Computed values

Within r²SCAN+rVV10, TlTaPS<sub>5</sub> (space group C2/m, No. 12) is found to have a P-site V<sub>zz</sub> of -2.43 ×10²¹ V/m² and an EFG asymmetry (P) of 0.08. Sc<sub>2</sub>Fe<sub>2</sub>CP<sub>2</sub> (space group C2/m, No. 12) was studied in r2SCAN, where its Sc-site V<sub>zz</sub> equals 1.61 ×10²¹ V/m², its EFG asymmetry (Sc) equals 0.46, its magnitude of e²qQ/h at the Sc site equals 8.59 MHz, its position of the highest-frequency peak in the scandium NQR spectrum equals 1.80 MHz, its Fe-site V<sub>zz</sub> equals -1.88 ×10²¹ V/m² and its EFG asymmetry (Fe) equals 0.19. Within r2SCAN, SrYMg6 (space group Amm2) is found to have a Sr-site V<sub>zz</sub> of -1.77 ×10²¹ V/m², an EFG asymmetry (Sr) of 0.69, a magnitude of e²qQ/h at the Sr site of 13.0 MHz, a position of the highest-frequency peak in the strontium NQR spectrum of 2.08 MHz, an Y-site V<sub>zz</sub> of 3.75 ×10²¹ V/m² and an EFG asymmetry (Y) of 0.49. Within r2SCAN, La<sub>2</sub>Ni<sub>2</sub>Al (space group P4/mbm, No. 127) is found to have a La-site V<sub>zz</sub> of 7.96 ×10²¹ V/m², an EFG asymmetry (La) of 0.61, a magnitude of e²qQ/h at the La site of 39.6 MHz, a position of the highest-frequency peak in the lanthanum NQR spectrum of 8.16 MHz, a Ni-site V<sub>zz</sub> of 6.24 ×10²¹ V/m² and an EFG asymmetry (Ni) of 0.27. Within r2SCAN, LiNbO3 (space group Pbcm) is found to have a Nb-site V<sub>zz</sub> of 2.62 ×10²¹ V/m², an EFG asymmetry (Nb) of 0.53, a magnitude of e²qQ/h at the Nb site of 20.3 MHz and a position of the highest-frequency peak in the niobium NQR spectrum of 3.30 MHz. In experiments on LiNbO3 (R3c), the quadrupole coupling is 22.02 MHz (for Nb, for ⁹³Nb). Y<sub>2</sub>GaGe (space group Amm2, No. 38) was studied in r2SCAN, where its Ga-site V<sub>zz</sub> equals -5.54 ×10²¹ V/m², its EFG asymmetry (Ga) equals 0.82, its magnitude of e²qQ/h at the Ga site equals 22.9 MHz, its position of the highest-frequency peak in the gallium NQR spectrum equals 12.7 MHz, its Ge-site V<sub>zz</sub> equals -5.66 ×10²¹ V/m² and its EFG asymmetry (Ge) equals 0.26. Within r²SCAN+rVV10, CsAg2InBr6 (space group R3) is found to have a Cs-site V<sub>zz</sub> of 6.82 ×10²¹ V/m², an EFG asymmetry (Cs) of 0.00, a magnitude of e²qQ/h at the Cs site of 0.566 MHz, a position of the highest-frequency peak in the cesium NQR spectrum of 0.121 MHz, an In-site V<sub>zz</sub> of -0.99 ×10²¹ V/m² and an EFG asymmetry (In) of 0.00. Ca<sub>3</sub>GdSb<sub>3</sub> (space group Cc, No. 9) was studied in r²SCAN+rVV10, where its Gd-site V<sub>zz</sub> equals -3.53 ×10²¹ V/m², its EFG asymmetry (Gd) equals 0.37, its magnitude of e²qQ/h at the Gd site equals 108 MHz and its position of the highest-frequency peak in the gadolinium NQR spectrum equals 55.4 MHz.